Computed values

NiCu3Al (I4mm), at 7.5 GPa by HSE06 → theoretical energy gap 0.00 eV
Al₁₂NbTiW₂ (Pmmm) by HSE06 → enthalpy of formation -0.33 eV atom⁻¹
Hg₂MgTe₄Zn (Pmm2) by HSE06 → cell volume per atom 33.2 Å³ per atom
LaN₂OTa (Fmmm), initial symmetry C2/m by HSE06 → theoretical minimum direct band gap 1.646 eV, optical transition energy (median) 6.016 eV, total-energy difference E − E_Fmmm 0.000 meV atom⁻¹; vs experiment: LaN2OTa (alloy, Imma): band gap 2.0 eV (optical measurement)
As₄Ga₃In₅P₄ (Cm) by HSE06 → theoretical energy gap 1.08 eV
Cl₆CuNiRb₂ (P3̄m1), ε_biax = +2% in the (0001) plane by MACE-MPA-0 (machine-learned potential) → total energy per atom referenced to zero strain 2.485 meV atom⁻¹, average in-plane stress (tensile positive) 0.709 GPa
Fe4RhPd3 (P4/mmm) by GGA-PBEsol → enthalpy of formation -0.01 eV atom⁻¹
C₂NiW₂ (P4/mbm) by GGA-PBE → net spin moment 0.00 μB per atom
CoTaW₆ (P4/mmm), lattice fixed to that of TaW₆Mo by HSE12s → net spin moment 0.29 μB per atom
Ag₃Cu (Pm3̄m) by GGA-PBEsol → average electron speed at the Fermi level 9.632 10⁵ m/s
C₁₀H₂₀N₆NiO₈S₂ (P1̄), P = 1 GPa by r²SCAN+D3(BJ) → cell volume per atom 8.6 Å³ per atom; vs experiment: C10H20N6NiO8S2 (P-1) at ambient pressure: volume 9.36 Å³/atom (293 K, diffraction)
S₃W (Pbcn), P = 0.5 GPa by rev-vdW-DF2 → directionally averaged hole effective mass (harmonic mean) 1.273 m0
CoPtCu3Al3 (P4mm) by r²SCAN → B0 165 GPa
La2CoLiC (P4/mmm) by r²SCAN → c33 249.3 GPa, c44 24.05 GPa, Poisson's ratio (Voigt–Reuss–Hill average) 0.282, longitudinal wave speed cL in a polycrystal 4.790 km s⁻¹, polycrystalline transverse sound velocity 2.639 km s⁻¹, elastic Debye temperature θD 316.9 K
RbSb₂TlZn₂ (P3̄m1) by HSE06 (remark: doubtful: it includes the strain energy of another functional's geometry) → enthalpy of formation -0.26 eV atom⁻¹
C₆Si₂Ta₃Ti (P3m1) by MACE-MPA-0 (machine-learned potential) → B0 162 GPa
V5Ga4 (I4/mmm) by PET-OMat-S (machine-learned potential) → lowest q = 0 optical phonon frequency ν_opt (minus sign if imaginary) 106.0 cm⁻¹
Fe4CoNi15 (P4/mmm) by r²SCAN+rVV10 → net spin moment 1.28 μB per atom
CrHf₂Zn (P4/mmm), lattice fixed to that of Ti₂CrZn by r²SCAN → c13 193.5 GPa, c33 281.4 GPa, c44 66.76 GPa, Poisson's ratio (Voigt–Reuss–Hill average) 0.365, longitudinal wave speed cL in a polycrystal 4.951 km s⁻¹, polycrystalline transverse sound velocity 2.280 km s⁻¹
Ni2In-type F₂Sr, P = 3 GPa by B3LYP → theoretical minimum direct band gap 8.710 eV, optical transition energy (median) 16.33 eV
Au2AgSn4 (R-3m), at 6 GPa by GGA-PBEsol → density of states N(E) averaged over approximately EF ± 0.2 eV 0.375 states/eV per atom
2H-MoTe₂ by LDA → theoretical energy gap 0.63 eV; vs experiment: band gap 1.0 eV (2H)
GdOSi (C2/m) by HSE06 → max. atomic spin moment ms 6.858 μ_B
Ir₄ScTi₂V₂Y (C222) by LDA → density of states N(E) averaged over approximately EF ± 0.2 eV 0.779 states/eV per atom
CoRu₅W₂ (Amm2) by r²SCAN → B0 327 GPa
Sc6PAs5 (C2/m) by vdW-DF-C09 → density of states N(E) averaged over approximately EF ± 0.4 eV 0.147 states/eV per atom
Zr2Nb5 (I4/mmm) by r²SCAN → cell volume per atom 19.5 Å³ per atom
AuC₂Rb (P4/mmm) by SOGGA11 (remark: doubtful: it relaxed to a cell whose proportions differ from the given one's by over 8%) → theoretical minimum direct band gap 2.756 eV
Ba₂Bi₄CaNa₄Sr (C2/m) by r²SCAN (remark: doubtful) → effective mass of electrons 0.32 m0
B₃Hf₂Nb₂ (C2/m) by PET-MAD-S 1.6 (machine-learned potential) → polycrystalline shear modulus in the Voigt-Reuss-Hill approximation 83.66 GPa, aggregate Young's modulus Y (VRH) 213.4 GPa, Poisson's ratio (Voigt–Reuss–Hill average) 0.276, longitudinal wave speed cL in a polycrystal 5.401 km s⁻¹, polycrystalline transverse sound velocity 3.006 km s⁻¹, elastic Debye temperature θD 406.5 K
V (Im-3m) by r²SCAN → a 2.987 Å, ρ_calc 6.347 g/cm³, mean nearest-neighbor separation 2.587 Å, shortest interatomic distance involving V 2.587 Å; vs experiment: a = 3.03 Å (bcc), density 6110 kg/m³ (bcc, 292 K)
C₄F₂InS₂ (P1̄) by rMS-RPBEl (remark: doubtful: it includes the strain energy of another functional's geometry) → enthalpy of formation -0.22 eV atom⁻¹